Calculated properties

MgHF (space group Cmmm) | HSE06 hybrid DFT | computed smallest valence-to-conduction band separation at the same k-point 5.48 eV | crystallographic density D_x 2.31 g/cm³ | energy relative to competing phases 27 meV/atom
scheelite-type erbium vanadate | HSE06 hybrid DFT (remark: 4f levels left out) | computed smallest valence-to-conduction band separation at the same k-point 4.27 eV
rhombohedral Br6CsGe2Rb (space group R3, No. 146) | HSE06 hybrid DFT | computed smallest valence-to-conduction band separation at the same k-point 1.97 eV
orthorhombic KMn2PSe (space group Cmcm, No. 63) | r²SCAN+rVV10 | computed smallest valence-to-conduction band separation at the same k-point 1.22 eV
Sr19V12O49 (space group P3) | HSE06 hybrid DFT | computed smallest valence-to-conduction band separation at the same k-point 2.90 eV
K2NbO3(OH) (space group Cm) | PBE0 | computed smallest valence-to-conduction band separation at the same k-point 5.19 eV | crystallographic density D_x 3.56 g/cm³
tetragonal Au2Se (gold selenide) (space group P4/nmm, No. 129) | HSE06 hybrid DFT | computed smallest valence-to-conduction band separation at the same k-point 1.11 eV
monoclinic CsAlS2 (cesium aluminum sulfide) (space group C2/c, No. 15) | HSE06 hybrid DFT | computed smallest valence-to-conduction band separation at the same k-point 4.54 eV
Li2BeZnP2 (space group P4/nmm) | HSE06 hybrid DFT | computed smallest valence-to-conduction band separation at the same k-point 1.71 eV
cubic GePtTe (space group P213, No. 198) | HSE06 hybrid DFT | computed smallest valence-to-conduction band separation at the same k-point 0.89 eV
cubic Ce-Pt-Sn compound CePtSn (space group F-43m, No. 216) | HSE06 hybrid DFT | computed smallest valence-to-conduction band separation at the same k-point 0.72 eV
ZnTeO3 (space group P63) | HSE06 hybrid DFT | computed smallest valence-to-conduction band separation at the same k-point 4.97 eV
monoclinic ClINbS2 (space group Cm, No. 8) | HSE06 hybrid DFT | computed smallest valence-to-conduction band separation at the same k-point 1.05 eV
monoclinic Ge5I2Te4 (space group Cm, No. 8) | HSE06 hybrid DFT | computed smallest valence-to-conduction band separation at the same k-point 1.01 eV
PbGeF4 (space group P4/nmm) | HSE06 hybrid DFT | computed smallest valence-to-conduction band separation at the same k-point 4.95 eV
cubic Sr3PbS4 (strontium lead sulfide) (space group Pm-3m, No. 221) | HSE06 hybrid DFT | computed smallest valence-to-conduction band separation at the same k-point 1.95 eV | computed energy gap including spin-orbit interaction 0.79 eV
LiHf2N3 (space group C2/m) | HSE06 hybrid DFT | computed smallest valence-to-conduction band separation at the same k-point 1.90 eV
PbAlF5 (space group P21/m) | HSE06 hybrid DFT | computed smallest valence-to-conduction band separation at the same k-point 6.98 eV | computed energy gap including spin-orbit interaction 6.51 eV
Rb2LiLaF6 (space group Fm-3m) | HSE06 hybrid DFT | computed smallest valence-to-conduction band separation at the same k-point 8.85 eV
RbBF4 (space group I-42m) | HSE06 hybrid DFT | computed smallest valence-to-conduction band separation at the same k-point 9.99 eV
Ge2BrF3 (space group P-3m1) | r²SCAN+rVV10 | computed smallest valence-to-conduction band separation at the same k-point 3.02 eV
trigonal CaZn2As2 (calcium zinc arsenide) (space group P-3m1, No. 164) | HSE06 hybrid DFT | computed smallest valence-to-conduction band separation at the same k-point 1.24 eV | crystallographic density D_x 5.04 g/cm³ [measured: density 5.06 g/cm³ (CaAl2Si2 type, X-ray density, X-ray diffraction)]
delta-gallium monoselenide | HSE06 hybrid DFT | computed smallest valence-to-conduction band separation at the same k-point 1.87 eV [measured: GaSe (P63mc): band gap 2.3 eV (film, 3 layers, 77 K, scanning tunnelling spectroscopy)]
trigonal As3HRb2Zn4 (space group P-3m1, No. 164) | HSE06 hybrid DFT | computed smallest valence-to-conduction band separation at the same k-point 0.74 eV